DFT results

Compound & Symmetry & observed & Theory & Result \\
\hline
BaCu2Se2 & Pnma & optical gap = 1.8 eV (roughly, at room temperature, by optical transmission and diffuse reflectance, on a polycrystal), band gap = 1.8 eV (powder, 295 K, diffuse reflectance) & HSE06 hybrid DFT & calculated minimum vertical gap between the valence and conduction bands 1.69 eV; calculated energy gap including spin-orbit interaction 1.68 eV \\
tin tungstate (SnWO$_{4}$) & Pnna, orthorhombic & band gap = 1.7 eV (α, orthorhombic); SnWO4 (β, P213): band gap = 2.7 eV (approximate) & HSE06 hybrid DFT & calculated minimum vertical gap between the valence and conduction bands 2.15 eV; calculated energy gap including spin-orbit interaction 2.05 eV; calculated spin-orbit-corrected direct band-gap energy 2.06 eV \\
Fe2SnI8 & C2/m & - & r²SCAN+U+rVV10 & calculated minimum vertical gap between the valence and conduction bands 1.08 eV; calculated energy gap including spin-orbit interaction 1.01 eV \\
Fr$_{2}$Rh$_{3}$Se$_{4}$ & Fmmm, orthorhombic & - & HSE06 hybrid DFT & calculated minimum vertical gap between the valence and conduction bands 1.59 eV \\
RbSrGaF$_{6}$ & P312, trigonal & - & HSE06 hybrid DFT & calculated minimum vertical gap between the valence and conduction bands 8.10 eV; calculated energy gap including spin-orbit interaction 8.10 eV \\
KNi$_{2}$S$_{3}$ & R-3m, rhombohedral & - & HSE06 hybrid DFT & calculated minimum vertical gap between the valence and conduction bands 1.50 eV; calculated energy gap including spin-orbit interaction 1.42 eV \\
RbLiHfO3 & Cmcm & - & r2SCAN meta-GGA & calculated minimum vertical gap between the valence and conduction bands 4.95 eV; calculated energy gap including spin-orbit interaction 4.65 eV \\
Ca3MgSi2O8 & P21/c & - & r2SCAN meta-GGA & calculated minimum vertical gap between the valence and conduction bands 5.86 eV \\
K$_{2}$Ni$_{3}$S$_{4}$ & Fddd, orthorhombic & - & r2SCAN meta-GGA & calculated minimum vertical gap between the valence and conduction bands 1.09 eV \\
Rb$_{2}$GeCl$_{5}$F & I4mm, tetragonal & - & HSE06 hybrid DFT & calculated minimum vertical gap between the valence and conduction bands 3.77 eV; calculated energy gap including spin-orbit interaction 3.77 eV \\
C$_{10}$H$_{4}$N$_{2}$S$_{6}$ & P-1, triclinic & - & HSE06 hybrid DFT & calculated minimum vertical gap between the valence and conduction bands 1.10 eV; calculated energy gap including spin-orbit interaction 1.10 eV \\
Na$_{6}$CuF$_{12}$ & R-3, rhombohedral & - & HSE06 hybrid DFT & calculated minimum vertical gap between the valence and conduction bands 3.09 eV \\
Gd2WO6 & P212121 & - & HSE06 hybrid DFT & calculated minimum vertical gap between the valence and conduction bands 4.95 eV; calculated energy gap including spin-orbit interaction 4.87 eV \\
Ca3TeO6 & R-3 & - & HSE06 hybrid DFT & calculated minimum vertical gap between the valence and conduction bands 5.90 eV; calculated energy gap including spin-orbit interaction 5.45 eV; calculated spin-orbit-corrected direct band-gap energy 5.90 eV \\
WSb$_{2}$O$_{6}$ & P2$_{1}$, monoclinic & WSb2O6 (P-1): band gap = 2.42 eV (nanostructure, UV-vis absorption edge of a suspension), band gap = 2.38 eV (nanostructure, UV-vis absorption edge of a suspension) & HSE06 hybrid DFT & calculated minimum vertical gap between the valence and conduction bands 2.73 eV; calculated energy gap including spin-orbit interaction 2.64 eV; calculated spin-orbit-corrected direct band-gap energy 2.71 eV \\
Ba$_{2}$CuAgSb$_{2}$ & P-6m2, hexagonal & - & HSE06 hybrid DFT & calculated minimum vertical gap between the valence and conduction bands 0.91 eV; calculated energy gap including spin-orbit interaction 0.24 eV; calculated spin-orbit-corrected direct band-gap energy 0.73 eV \\
(C$_{4}$H$_{6}$O$_{2}$N$_{2}$)(C$_{4}$H$_{4}$O$_{4}$) & P-1, triclinic & - & HSE06 hybrid DFT & calculated minimum vertical gap between the valence and conduction bands 4.09 eV; calculated energy gap including spin-orbit interaction 3.96 eV \\
FrRb$_{2}$Au$_{3}$ & P4/mmm, tetragonal & - & r2SCAN meta-GGA & calculated minimum vertical gap between the valence and conduction bands 1.76 eV; calculated energy gap including spin-orbit interaction 0.73 eV; calculated spin-orbit-corrected direct band-gap energy 1.48 eV \\
C$_{14}$H$_{11}$ClO$_{2}$ & P-1, triclinic & - & r²SCAN+rVV10 & calculated minimum vertical gap between the valence and conduction bands 2.55 eV \\
iron(III) iodate (Fe(IO$_{3}$)$_{3}$) & P6$_{3}$, hexagonal & optical gap = 2.1 eV (taken as an indirect gap, at an unstated temperature, by optical absorption) & HSE06 hybrid DFT & calculated minimum vertical gap between the valence and conduction bands 3.81 eV; calculated energy gap including spin-orbit interaction 3.73 eV \\
CoTaTe$_{2}$ & P3m1, trigonal & - & r²SCAN+rVV10 & calculated minimum vertical gap between the valence and conduction bands 0.84 eV; calculated energy gap including spin-orbit interaction 0.40 eV \\
KZnAsSe$_{3}$ & P2$_{1}$/m, monoclinic & - & HSE06 hybrid DFT & calculated minimum vertical gap between the valence and conduction bands 2.11 eV; calculated energy gap including spin-orbit interaction 1.75 eV \\
La$_{3}$Al$_{2}$MoO$_{9}$ & P-3m1, trigonal & - & HSE06 hybrid DFT & calculated minimum vertical gap between the valence and conduction bands 2.08 eV \\
Ca$_{3}$RuN$_{3}$ & Cmcm, orthorhombic & - & HSE06 hybrid DFT & calculated minimum vertical gap between the valence and conduction bands 0.92 eV \\